DFT results

crystal & symmetry & case & theory & remark & result & experiment \\
\hline
Ag3SeH & Pm-3m & - & GGA-PBEsol & - & modulus of rigidity (Hill average) 17.28 GPa; modulus of elasticity (Hill average) 49.01 GPa; second-order elastic constant C11 117.5 GPa; second-order elastic constant C12 91.41 GPa; second-order elastic constant C44 20.83 GPa; VRH Poisson's ratio 0.418 & - \\
Ag4CoAl5 & P4/mmm, tetragonal & - & GGA-PBEsol & - & average volume per atom 15 Å³/atom & - \\
Hf2Cu2AlSiAs2 & P-4m2, tetragonal & - & r2SCAN+SOC & - & ΔE_f -0.5 eV atom⁻¹ & - \\
Ca2AuP & R3m, rhombohedral & - & r²SCAN & - & average volume per atom 27 Å³/atom & - \\
SrMg2Ag2 & I4/mmm, tetragonal & - & HISS & - & density of electronic states g(E) within roughly 0.2 eV on either side of the Fermi level 0.489 states/eV per atom & - \\
TiCuAgF8 & P3m1 & at 8 GPa & GGA-PBEsol & doubtful & net magnetization 0.0 μB/atom & - \\
MgCd2HgS4 & I-42m, tetragonal & +0.8% uniaxial strain along [100] & HSE & - & theoretical smallest valence-to-conduction band gap at the same k-point 2.208 eV; median optical excitation energy 7.025 eV; energy relative to the unstrained structure 0.135 meV atom⁻¹; uniaxial stress (tension positive) 0.241 GPa & - \\
HfTaMn2 & P4/mmm & - & r²SCAN & - & net magnetization 0.1 μB/atom & - \\
ScPtCo2 & P4/mmm & spins up-down-up-down & DFT-LDA & - & theoretical band-gap energy 0.0 eV & - \\
Sn3Zr2SSe9 & P3m1 & -1.5% uniaxial strain along [11-20] & HSE06+D3 & - & average volume per atom 26 Å³/atom & - \\
C4H5NO4S & P-1, triclinic & - & DFT-LDA & - & hole conductivity effective mass (directional harmonic mean) 4.256 m_0 & - \\
Ti3Pt2NiSi3 & Imm2, orthorhombic & - & r2SCAN0 & - & theoretical band-gap energy 2.0 eV & - \\
alpha-CO & - & at 1 GPa & HSE06+D3 & - & theoretical band-gap energy 7.7 eV & - \\
Tl2VCl5Br & I4mm & - & MS-B86bl & - & net magnetization 0.1 μB/atom & - \\
TaRuCo2 & P4/mmm & - & r²SCAN & - & wavenumber of the lowest-lying optical phonon at the Brillouin zone centre (negative if imaginary) 143.4 cm-1 & - \\
Sn4Cd2S3Se3 & C2/m, monoclinic & at 6 GPa & SG4 & - & theoretical band-gap energy 0.0 eV & - \\
RbK2Cu3As2 & R-3m, rhombohedral & - & GGA-PBEsol & doubtful & average electronic part of the relative permittivity 8.162; mean long-wavelength refractive index 2.857 & - \\
AgPbOBr & P4/nmm, tetragonal & at 1 GPa & r2SCAN+rVV10 & - & average volume per atom 25 Å³/atom & - \\
C3H4I2O2 & P2_1/c, monoclinic & at 1 GPa & r2SCAN+D3(BJ) & - & average volume per atom 15 Å³/atom & C3H4I2O2 (P21/c) at ambient pressure: volume = 16.35 Å³/atom (130 K, diffraction) \\
bridgmanite (MgSiO3) & Pnma & - & HSE & - & theoretical smallest valence-to-conduction band gap at the same k-point 8.058 eV & MgSiO3 (enstatite, Pbca): band gap = 8.8 eV (300 K, normal-incidence specular reflectance) \\
HfTiVTe6 & P3m1, trigonal & +1.6% biaxial strain in the (0001) plane & HSE06+D3(BJ) & - & theoretical band-gap energy 0.0 eV & - \\
B20 CoGe & - & +0.75% biaxial strain in the (111) plane & r²SCAN & - & average volume per atom 12 Å³/atom & - \\
Y3O4Br & P4/mmm, tetragonal & - & mTASK & - & theoretical band-gap energy 4.4 eV & - \\
NiAlAsSe & R3m, rhombohedral & on the lattice of ZnAlAsSe & BEEF-vdW & - & density of electronic states g(E) within roughly 0.2 eV on either side of the Fermi level 0.863 states/eV per atom; ⟨v_F⟩ 2.858 10⁵ m/s; electron spin polarization in an energy window around E_F -29.79 %; maximum atom-resolved spin moment 0.801 Bohr magnetons & - \\
Sc2CF2 & R-3m, rhombohedral & +1.5% shear strain between [11-20] and [0001] & DFT-LDA & - & theoretical smallest valence-to-conduction band gap at the same k-point 1.287 eV & - \\
V4AuAlB2 & P-6m2, hexagonal & on the lattice of V4AuAlC2 & DFT-LDA & - & density of electronic states g(E) within roughly 0.2 eV on either side of the Fermi level 0.444 states/eV per atom & - \\
SrIn2SnO6 & R-3, rhombohedral & +1% biaxial strain in the (0001) plane & HSE & - & theoretical smallest valence-to-conduction band gap at the same k-point 3.881 eV; energy relative to the unstrained structure 2.744 meV atom⁻¹; ⟨σ_∥⟩ (tension positive) 3.007 GPa & - \\
AuAgNi2In & R3m, rhombohedral & - & PBEsol+DMFT & - & largest long-lived d-shell local moment in the paramagnetic state 0.550 Bohr magnetons; max. d-shell μ_inst 1.019 Bohr magnetons; mass enhancement factor 2.431 & - \\
RuAu2O5 & I4mm, tetragonal & on the lattice of RuCu2O5 & r2SCAN+D3(BJ) & - & density of electronic states g(E) within roughly 0.2 eV on either side of the Fermi level 0.434 states/eV per atom & - \\
HfPtS3Te & P3m1 & +4.5% uniaxial strain along [0001], other dimensions held & MN15-L & - & strong optical absorption onset E_onset at 10 μm⁻¹ 1.529 eV; reflectivity at 589 nm 35.12 %; 589 nm refractive index 3.286; extinction coefficient k at 589 nm 1.374; 193 nm refractive index 2.295; extinction coefficient k at 193 nm 1.642 & - \\
BaIn2O4 & R-3m & - & r2SCAN+D3(BJ) & - & second-order elastic constant C44 36.92 GPa; VRH Poisson's ratio 0.375 & - \\
BaNiF6 & R-3m, rhombohedral & +1.5% biaxial strain in the (0001) plane & DFT-LDA & doubtful & CBM effective mass 1.82 m_0 & - \\